[r2SCAN] AuH2Ti2 (I4/mmm): site magnetic moment (max.) = 0.39 Bohr magnetons, volume magnetization μ_0M = 0.30 T, absolute spin polarisation at the Fermi level = 18 %, lowest energy among non-FM spin configurations, referenced to FM = 7 meV per magnetic atom
[r2SCAN] Cl3CoRb (Pm-3m): site magnetic moment (max.) = 2.61 Bohr magnetons, volume magnetization μ_0M = 0.00 T, lowest energy among non-FM spin configurations, referenced to FM = -39 meV per magnetic atom [experimental value: Cl3CoRb (P63/mmc): ordered moment = 3.19 μB (for Co, give or take 0.14, the moment's component along c, at 1.5 K, by neutron diffraction, on a powder)]
[r2SCAN] FeLu2MnO6 (P21/c): site magnetic moment (max.) = 3.81 Bohr magnetons, volume magnetization μ_0M = 0.00 T, lowest energy among non-FM spin configurations, referenced to FM = -105.9 meV per magnetic atom
[r²SCAN+U] F3KV (Cmc21): site magnetic moment (max.) = 2.22 Bohr magnetons, volume magnetization μ_0M = 0.00 T, lowest energy among non-FM spin configurations, referenced to FM = -73.3 meV per magnetic atom
[r2SCAN] GdP4Ru6 (P-6m2): site magnetic moment (max.) = 7.01 Bohr magnetons, volume magnetization μ_0M = 0.00 T, absolute spin polarisation at the Fermi level = 0.0 %, lowest energy among non-FM spin configurations, referenced to FM = -2 meV per magnetic atom
[HSE06] BaMnFe3O7 (Cc): site magnetic moment (max.) = 3.95 Bohr magnetons, volume magnetization μ_0M = 0.00 T, lowest energy among non-FM spin configurations, referenced to FM = -233 meV per magnetic atom
[r2SCAN] Ca2LaP2 (I4mm): site magnetic moment (max.) = 0.09 Bohr magnetons, volume magnetization μ_0M = 0.07 T, absolute spin polarisation at the Fermi level = 41 %, lowest energy among non-FM spin configurations, referenced to FM = 46 meV per magnetic atom
[r2SCAN] FeLiP (P4/nmm): site magnetic moment (max.) = 2.37 Bohr magnetons, volume magnetization μ_0M = 0.00 T, absolute spin polarisation at the Fermi level = 0.0 %, lowest energy among non-FM spin configurations, referenced to FM = -168 meV per magnetic atom
[r2SCAN] AcLaNiO4 (Cmc21): site magnetic moment (max.) = 1.52 Bohr magnetons, volume magnetization μ_0M = 0.00 T, lowest energy among non-FM spin configurations, referenced to FM = -184.4 meV per magnetic atom
[r²SCAN+rVV10] Li2O2V (P-3m1): site magnetic moment (max.) = 2.14 Bohr magnetons, volume magnetization μ_0M = 0.00 T, lowest energy among non-FM spin configurations, referenced to FM = -229 meV per magnetic atom
[r2SCAN] FeLiP2Zn (P-4m2): site magnetic moment (max.) = 3.18 Bohr magnetons, volume magnetization μ_0M = 0.00 T, lowest energy among non-FM spin configurations, referenced to FM = -454.8 meV per magnetic atom
[r²SCAN+U] AgCdCrF5 (Pmmm): site magnetic moment (max.) = 2.89 Bohr magnetons, volume magnetization μ_0M = 0.00 T, lowest energy among non-FM spin configurations, referenced to FM = -48 meV per magnetic atom
[r2SCAN] CaY2I6 (C2/m) (remark: the magnetic order is undecided): site magnetic moment (max.) = 0.44 Bohr magnetons, volume magnetization μ_0M = 0.06 T, lowest energy among non-FM spin configurations, referenced to FM = -1 meV per magnetic atom
[r2SCAN] Mn7O12Y (Im-3): site magnetic moment (max.) = 3.43 Bohr magnetons, volume magnetization μ_0M = 1.61 T, absolute spin polarisation at the Fermi level = 100 %, lowest energy among non-FM spin configurations, referenced to FM = 48.5 meV per magnetic atom
[r2SCAN] LiBiCr2O6 (Imm2): site magnetic moment (max.) = 1.80 Bohr magnetons, volume magnetization μ_0M = 0.45 T, absolute spin polarisation at the Fermi level = 99 %, lowest energy among non-FM spin configurations, referenced to FM = 13.8 meV per magnetic atom
[r²SCAN+rVV10] U2CoBiSb3 (P-4m2): site magnetic moment (max.) = 2.32 Bohr magnetons, volume magnetization μ_0M = 0.00 T, absolute spin polarisation at the Fermi level = 0.0 %
[r2SCAN] ThCoB4 (Cmmm): site magnetic moment (max.) = 1.40 Bohr magnetons, volume magnetization μ_0M = 0.00 T, absolute spin polarisation at the Fermi level = 0.0 %, lowest energy among non-FM spin configurations, referenced to FM = -45 meV per magnetic atom
[r2SCAN] BiMg2Ni3 (P63/mmc): site magnetic moment (max.) = 0.20 Bohr magnetons, volume magnetization μ_0M = 0.00 T, absolute spin polarisation at the Fermi level = 0.0 %, lowest energy among non-FM spin configurations, referenced to FM = -1 meV per magnetic atom
[r²SCAN+U] Fe2LaO6Sr (C2/m) (remark: the magnetic order is undecided): site magnetic moment (max.) = 3.88 Bohr magnetons, volume magnetization μ_0M = 0.39 T, absolute spin polarisation at the Fermi level = 100 %, lowest energy among non-FM spin configurations, referenced to FM = -35 meV per magnetic atom
[r²SCAN+rVV10] F4MnNa (P21/c) (remark: the magnetic order is undecided): site magnetic moment (max.) = 3.22 Bohr magnetons, volume magnetization μ_0M = 0.65 T, lowest energy among non-FM spin configurations, referenced to FM = 0.5 meV per magnetic atom [experimental value: ordered moment = 3.5 μB (for Mn, 4 K, neutron powder diffraction)]
[r2SCAN] MnMoP (Pnma): site magnetic moment (max.) = 3.81 Bohr magnetons, volume magnetization μ_0M = 0.00 T, absolute spin polarisation at the Fermi level = 0.0 %, lowest energy among non-FM spin configurations, referenced to FM = -51 meV per magnetic atom
[r2SCAN] B2Si2U (C2/m): site magnetic moment (max.) = 1.56 Bohr magnetons, volume magnetization μ_0M = 0.00 T, absolute spin polarisation at the Fermi level = 0.0 %, lowest energy among non-FM spin configurations, referenced to FM = -111.4 meV per magnetic atom
[r²SCAN+U] Bi2F4FeO2 (Cmce): site magnetic moment (max.) = 3.40 Bohr magnetons, volume magnetization μ_0M = 0.00 T, lowest energy among non-FM spin configurations, referenced to FM = -25 meV per magnetic atom
[r²SCAN+U] Ac2NiO6Tc (P21/c): site magnetic moment (max.) = 1.70 Bohr magnetons, volume magnetization μ_0M = 0.00 T, lowest energy among non-FM spin configurations, referenced to FM = -1.4 meV per magnetic atom